DFT results

| crystal | space group | case | theory | remark | result | experiment |
|---|---|---|---|---|---|---|
| Pb6SSe2Te3 | C2/m | - | PBE | doubtful: it includes the strain energy of another functional's geometry | formation energy per atom -0.5 eV per atom | - |
| InS | P63/mmc | 2D slab, 3 layers | PBE+D3 | - | computed Eg 1.1 eV | bulk InS (orthorhombic, Pnnm): band gap 1.9 eV |
| TiNb3Al2C2 | P3m1 | neutral Al vacancy (next to 6 Al and 6 Nb), 32-atom cell | PBE | - | electronic density of states near the Fermi level (within about 0.4 eV) 0.452 states/eV per atom | - |
| KI | Pm-3m | (110) surface, 15.4 Å film | PET-MAD-S 1.6 (machine-learned potential) | - | surface energy γ 0.2 J/m² | KI (Fm-3m): surface energy 0.139 J/m² ((001) face, extrapolated to 0 K, cleavage or contact angle) |
| B2 FeAl | - | point defect Sn_Al, 1 in 16 | PBE | - | cell length a 2.898 Å; average distance from the impurity site to the 8 nearest atoms 2.563 Å; atomic volume change ΔΩ/Ω0 1.670 % | - |
| (100) VWSi4 surface | C2/m | 15.7 Å film | PBE | - | workfunction 4.3 eV | - |
| cubic antiperovskite Ca3NSb | - | - | MACE-MPA-0 (machine-learned potential) | - | average volume per atom 23 Å³ per atom | volume 22.87 Å³/atom (diffraction) |
| Na2PtH6 | Fm-3m | (110) surface, 5.1 Å film | PBEsol | - | IP 6.0 eV | - |
| rhombohedral BiFeO3 | - | - | WC | not the ground state | electronic density of states near the Fermi level (within about 0.4 eV) 0.521 states/eV per atom; spin polarisation in the vicinity of the Fermi level -48.33 %; highest spin moment of any atom 3.171 Bohr magnetons | ordered moment 3.9 μB (for Fe, give or take 0.2, including the spin that spreads onto neighbouring oxygen, at 5 K, by inelastic neutron scattering, on a single crystal) |
| Heusler VMn2Al | - | - | r²SCAN+rVV10 | doubtful | net magnetic moment μ 1.0 μB per atom | saturation moment per atom 0.455 μB (L2_1) |
| TiWAl6 | C2/m | point defect Ti_Al^{0} (next to 8 Al, 2 Ti and 2 W), 24-atom cell | PBEsol | - | electronic density of states near the Fermi level (within about 0.4 eV) 0.346 states/eV per atom | - |
| FePdSi4 | R-3m | point defect Ni_Pd, 1 in 4 | LDA | - | electronic density of states near the Fermi level (within about 0.4 eV) 0.456 states/eV per atom | - |
| (010) Pt3Ge surface | C2/m | 3.9 Å film | PBE | - | electronic density of states near the Fermi level (within about 0.2 eV) 0.809 states/eV per atom | - |
| B2 CoAl | Pm-3m | - | PBEsol | - | Drude plasma energy ħω_p averaged over directions 4.043 eV; direction-averaged ρλ 16.91 10⁻¹⁶ Ω m² | - |
| GeAsSe | - | point defect In_Ge (site 2 of 2) in a sheet, 1 in 8 | LDA | - | highest spin moment of any atom 0.051 Bohr magnetons | - |
| (001) clinopyroxene MgGeO3 surface | C2/c | 5.1 Å film | HSEsol | doubtful: the cells may differ in a second way, such as a distortion that only some of them made, so their differences needn't come from the stated change | computed Eg 4.4 eV | bulk MgGeO3 (Pbca): optical gap 5.68 eV (polycrystal, 295 K, diffuse reflectance) |
| Ba2GeSi | Amm2 | point defect Ge_Si^{0}, 28-atom cell | PBEsol | - | mean outward NN displacement Δr around the defect 0.035 Å; max. displacement of host atoms 0.036 Å | - |
| PbF2 | P41212 | - | r²SCAN+D3(BJ) | doubtful: it includes the strain energy of another functional's geometry | formation energy per atom -2.6 eV per atom | PbF2 (phase not stated): formation enthalpy -160 kcal/mol |
| ferrite (Fe) | - | - | PBE | - | electronic density of states near the Fermi level (within about 0.4 eV) 0.934 states/eV per atom; spin polarisation in the vicinity of the Fermi level 30.94 %; highest spin moment of any atom 2.171 Bohr magnetons | ordered moment 2.2 μB (for Fe, neutron scattering) |
| (010) TiNbO4 surface | Cmmm | 3.4 Å film | SevenNet-l3i5 (machine-learned potential) | - | surface energy γ 0.9 J/m² | - |
| Cu2InGaO4 | P-3m1 | - | PBEsol | - | average volume per atom 12 Å³ per atom | - |
| Ge3Sn5 | Cm | - | PBE | - | average volume per atom 34 Å³ per atom | - |
| AlCu3 | - | slab model of the (111) surface, about 8 Å thick, with Fe for the outermost Al | revPBE | doubtful | electronic density of states near the Fermi level (within about 0.2 eV) 0.784 states/eV per atom | - |
| simple cubic Ge | Pm-3m | - | PBE | - | average volume per atom 20 Å³ per atom | Ge (Fd-3m): volume 22.64 Å³/atom (298 K, diffraction) |